Simulation summary

PBE run on ordered Hf0.5Ti0.5Si, film, in (010) orientation,, roughly 10 angstroms thick, using the ordered phase's crystallographic axes, outermost hafnium atoms replaced by zirconium finished: density of states within about 0.2 eV of the Fermi level = 0.643 states/eV per atom, spin polarisation near the Fermi level = -6.34 %, largest spin moment on one atom = 0.171 μB
r2SCAN+rVV10 run on HfTe8TiZr2 (space group No. 10) (remark: doubtful: it includes the strain energy of another functional's geometry) finished: energy of mixing from Hf3TiTe8 and Zr3TiTe8 in the P2/m structure = 0.862 meV/atom
WC run on Ga2AlP3 (space group P3m1), (11-20) surface, 7.8 Å film finished: calculated smallest direct gap = 1.519 eV
r2SCAN+D3(BJ) run on AgSe(110) surface (space group No. 216), film thickness 6.3 Å finished: work function = 5.93 eV
PBEsol run on HfGa2-type Al2Ti finished: lattice constant a = 3.935 Å, lattice constant c = 24.11 Å [experimental value: a = 3.976, c = 24.36 Å (HfGa2 type)]
PBEsol run on ZrCo2 (space group Fd-3m) finished: density of states within about 0.4 eV of the Fermi level = 1.257 states/eV per atom
PBE run on RuBr3 (space group P63/mcm), neutral Ru vacancy, 24-atom cell, Ru-rich (remark: doubtful: it includes the strain energy of another functional's geometry) finished: formation energy = 1.09 eV
LDA run on IPW (space group No. 186), 2D slab, 3 monolayers finished: density of states within about 0.2 eV of the Fermi level = 0.379 states/eV per atom
LDA run on Lu2S3 (lutetium(III) sulfide) (space group No. 167), (0001) surface plane, film thickness 12.0 Å (remark: doubtful: it includes the strain energy of another functional's geometry) finished: surface energy = 0.35 J/m2
PBE run on Ge3N4 (space group P31c) finished: calculated widest gap near the Fermi level = 1.870 eV, calculated gap between filled and empty levels = 1.870 eV
HSE06@PBE run on ordered CdS0.5Se0.5(11-20) surface (space group No. 156), film thickness 8.4 Å finished: calculated smallest direct gap = 2.522 eV
PET-OMAD-S (machine-learned potential) run on ordered In0.75Ga0.25N (space group No. 8) finished: volume = 14.4 Å³/atom
PBE run on MoNi4V(100) surface (space group No. 12), film thickness 8.4 Å finished: work function = 4.92 eV
LDA run on Ga2Al2SbAs3 (space group R3m), (11-20) surface, 4.1 Å film finished: electron affinity = 3.76 eV
LDA run on Al3Ga4Sb7 (space group No. 8), arsenic at the antimony position (site 1 of 7), 1 out of 21 (remark: doubtful: it includes the strain energy of another functional's geometry) finished: substitution energy = -0.54 eV
PW91 run on BN (boron nitride) (space group No. 187), 2D slab, 1L finished: hole mass (harmonic mean over directions) = 0.645 m_e
PBEsol run on GaAlSb2 (space group P3m1) finished: volume = 28.9 Å³/atom
SevenNet-l3i5 (machine-learned potential) run on GeO6Ti2 (space group No. 5) finished: bulk modulus = 15 GPa
PBEsol run on Ge2Rh2Y(100) surface (space group No. 139), film thickness 6.1 Å finished: surface energy = 1.85 J/m2
PBE run on Sc2CuAg (space group Fm-3m) finished: density of states within about 0.4 eV of the Fermi level = 0.910 states/eV per atom, shear modulus (Hill average) = 33.87 GPa, Young's modulus (Hill average) = 89.81 GPa, highest zone-centre vibration of the computed cell = 215.0 cm⁻¹, Drude plasma energy (mean over directions) = 4.812 eV, resistivity times mean free path, ρλ (mean over directions) = 10.57 10⁻¹⁶ Ω m²
PBEsol run on CoH6Sr2(111) surface (space group No. 225), film thickness 12.9 Å finished: density of states within about 0.2 eV of the Fermi level = 0.195 states/eV per atom
PBE run on GaIr4Mg2Sb (space group No. 166), neutral iridium vacancy (8-fold site), 32-atom supercell, referenced to the pure elements finished: formation energy = -0.05 eV
PBEsol run on KMgSb (space group P4/nmm) finished: lattice constant a = 4.781 Å, lattice constant c = 8.218 Å, density = 3.274 g/cm³, mean distance to the nearest neighbour = 3.141 Å, mean distance from Sb to its 4 nearest neighbours = 2.915 Å [experimental value: a = 4.812, c = 8.202 Å (diffraction)]
HSE06@PBE run on ordered GaSe0.5S0.5 (space group No. 187), neutral sulfur antisite on the selenium site, supercell size: 32 atoms finished: calculated widest gap near the Fermi level = 1.793 eV, calculated gap between filled and empty levels = 1.793 eV
PET-OMAD-S (machine-learned potential) run on β-elemental mercury(110) surface, film thickness 13.4 Å (remark: doubtful) finished: surface energy = 0.25 J/m2
WC run on melilite-type La2N4O3Si3(100) surface, film thickness 11.7 Å (remark: doubtful: it includes the strain energy of another functional's geometry) finished: surface energy = 2.27 J/m2
PBEsol run on Ag (elemental silver) (space group No. 225), (110) surface plane, film thickness 7.2 Å finished: mean distance to the nearest neighbour = 2.802 Å, distance between the film's outermost nuclei = 5.593 Å, shortest distance between two atoms = 2.796 Å
LDA run on Sn4PbGeTe6 (space group C2/m) finished: formation energy = -0.25 eV/atom
LDA run on C3HfTa2 (space group No. 139), molybdenum at the hafnium position, 1 out of 5 (remark: doubtful: it includes the strain energy of another functional's geometry) finished: substitution energy = 2.06 eV
MS2 run on Zn4SeS3 (space group P-43m) finished: calculated band gap = 2.09 eV
r²SCAN run on CGeSi2 (space group No. 156) finished: density of states within about 0.4 eV of the Fermi level = 0.142 states/eV per atom
PBE run on Ag3Sn(100) surface (space group No. 59), film thickness 4.7 Å finished: density of states within about 0.2 eV of the Fermi level = 0.488 states/eV per atom